How well do first-principles methods describe C8H5NiS5 (P21)?

Volume
- calculated, rVV10: 13.81 Å³/atom
- calculated, r2SCAN+rVV10: 13.71 Å³/atom
- calculated, r2SCAN+D3(BJ): 13.83 Å³/atom
- measured: 14.36 Å³/atom (293 K, diffraction)